Simulation summary

## VRuIr$_{6}$ (space group P4/mmm, #123)
LDA (VWN) results
density of states within about 0.2 eV of the Fermi energy: 0.887 states/eV per atom

## ordered Sc$_{0.875}$In$_{0.125}$N (space group I4/mmm, #139)
SevenNet-l3i5+D3(BJ) (machine-learned potential) results
V/N: 11.4 Å3/atom

## NiAs-type ScTe, uniaxially strained by +1% along [1$\bar{1}$00]
PBEsol results
remark: without LO-TO splitting
highest optical phonon frequency at Γ: 226 cm⁻¹

## CsRbCa2As2 (space group P4mm)
PBEsol results
C$_{13}$: 15.24 GPa
C$_{33}$: 35.46 GPa
C$_{44}$: 6.23 GPa
ν (Hill average): 0.288
aggregate compressional wave velocity V$_{P}$: 3.238 km/s
v$_{t}$ (polycrystal): 1.767 km/s

## ScTi2Nb3Mo3Ga3 (space group Cmm2)
MS-PBEl results
E$_{form}$: -0.32 eV atom⁻¹

## InAl$_{2}$Ga$_{3}$N$_{6}$ (space group P1, #1)
PBEsol results
V/N: 11.6 Å3/atom

## TiGeO$_{4}$ (space group C2/m, #12)
SevenNet-0 (machine-learned potential) results
V/N: 11.3 Å3/atom

## TiGaSi (space group Cmcm, #63)
r2SCAN results
density of states within about 0.2 eV of the Fermi energy: 0.483 states/eV per atom
unscreened plasma energy averaged over polarisation directions: 4.498 eV
orientation-averaged ρλ product: 13.30 10⁻¹⁶ Ω m²

## K$_{2}$LiAlH$_{6}$ (space group Fm$\bar{3}$m, #225), under biaxial strain of +1.6% in the (001) plane, other dimensions fixed
PET-OMat-S (machine-learned potential) results
strain energy E$_{s}$: 1.264 meV/atom
half-trace of the in-plane stress tensor (compression negative): 0.995 GPa

## AgAlSe2 (space group P3m1), +1.5% uniaxial strain along [1-100]
HSE06 results
min. optical phonon freq. at Γ (imag. as negative): 35.78 cm⁻¹

## MgCuAl (space group Cmcm, #63)
LDA results
density of states within about 0.2 eV of the Fermi energy: 0.285 states/eV per atom

## Zn$_{4}$SeS$_{2}$Te (space group Cm, #8)
r2SCAN results
min. optical phonon freq. at Γ (imag. as negative): 52.69 cm⁻¹

## Li3TaO4 (space group C2/m)
SCAN results
remark: doubtful: it includes the strain energy of another functional's geometry
E$_{form}$: -2.69 eV atom⁻¹

## VGeO$_{4}$ (space group I$\bar{4}$, #82)
HSE06 results
V/N: 18.4 Å3/atom

## In$_{2}$Al$_{3}$As$_{2}$Sb$_{3}$ (space group Imm2, #44), lattice fixed to that of In$_{2}$Ga$_{3}$As$_{2}$Sb$_{3}$
r²SCAN+rVV10 results
calculated smallest valence-to-conduction band gap at the same k-point: 0.972 eV

## GeSb$_{2}$Se$_{2}$Te$_{2}$ (space group R$\bar{3}$m, #166), biaxial ε$_{∥}$ = +2%, (10$\bar{1}$0) plane
LDA results
V/N: 26.7 Å3/atom

## TaCu$_{2}$Al$_{3}$ (space group P4/mmm, #123)
PET-OMat-S (machine-learned potential) results
V/N: 14.4 Å3/atom

## V$_{2}$S$_{5}$ (space group C2/c, #15)
r2SCAN results
magnetic moment: 0.57 μB per atom

## wurtzite CdTe (space group P63mc), +3% biaxial strain in the (11-20) plane
PBEsol+D3(BJ) results
min. optical phonon freq. at Γ (imag. as negative): 26.22 cm⁻¹

## HgMg3Te2Se2 (space group Amm2)
TM results
electron effective mass m*: 0.13 mₑ

## WC-type NbN, under an applied pressure of 7.5 GPa
PET-OMAD-S (machine-learned potential) results
C$_{44}$: 201.6 GPa
ν (Hill average): 0.248
aggregate compressional wave velocity V$_{P}$: 8.368 km/s
v$_{t}$ (polycrystal): 4.847 km/s
Θ$_{D}$ (elastic): 733.5 K
experiment: NbN (hexagonal epsilon-NbN, P63/mmc) at ambient pressure: Poisson's ratio 0.272 (ceramic, 300 K, ultrasonic interferometry), longitudinal speed of sound 8.77 km/s (ceramic, 300 K, ultrasonic interferometry), transverse speed of sound 4.91 km/s (ceramic, 300 K, ultrasonic interferometry); NbN (phase not stated) at ambient pressure: Debye temperature 309 K

## Cu$_{2}$ZnGeTe$_{3}$S (space group Cm, #8), uniaxially strained by +2.4% along [010]
PBEsol results
strain energy E$_{s}$: 3.208 meV/atom
longitudinal stress in uniaxial tension (+) or compression (−): 1.757 GPa

## YInSe$_{3}$ (space group Cm, #8)
rVV10 results
V/N: 29.6 Å3/atom

## GaB$_{2}$N$_{2}$P (space group I$\bar{4}$m2, #119), under an applied pressure of 6 GPa
HSE06 results
calculated band gap: 1.86 eV

## YZrNb2Ge2 (space group P4mm)
r2SCAN results
electron-phonon resistivity at 300 K: 40.0 micro-ohm cm

## Ti$_{4}$AgZn (space group P4/mmm, #123)
PBEsol results
density of states within about 0.2 eV of the Fermi energy: 0.778 states/eV per atom
G$_{VRH}$: 53.85 GPa
E$_{Hill}$: 141.2 GPa
C$_{11}$: 198.6 GPa
C$_{12}$: 57.71 GPa
C$_{13}$: 115.4 GPa

## Hf$_{3}$Ru$_{2}$Ga (space group P4/mmm, #123)
WC results
density of states within about 0.4 eV of the Fermi energy: 0.635 states/eV per atom

## Ba2IrCu (space group R3m)
SevenNet-0 (machine-learned potential) results
E$_{form}$: -0.24 eV atom⁻¹

## Ga$_{3}$BN$_{2}$P$_{2}$ (space group Pm, #6)
PBEsol results
B$_{0}$: 135 GPa

## ε-InSe, biaxial ε$_{∥}$ = +1.2%, (0001) plane
r²SCAN+D4 results
calculated smallest valence-to-conduction band gap at the same k-point: 0.580 eV
experiment: unstrained InSe (P-6m2): band gap 1.31 eV (4 K, near-band-edge photoluminescence peak)

## Hf4SiGe3 (space group Pm)
r2SCAN results
density of states within about 0.4 eV of the Fermi energy: 0.253 states/eV per atom
largest normal-mode wavenumber at the simulation cell's Brillouin-zone center: 349.6 cm⁻¹
energy relative to the composition-weighted average of HfSi and HfGe in their Pnma forms: 5.245 meV/atom

## marcasite-type RuN$_{2}$, under an applied pressure of 6 GPa
r2SCAN results
density of states within about 0.2 eV of the Fermi energy: 0.329 states/eV per atom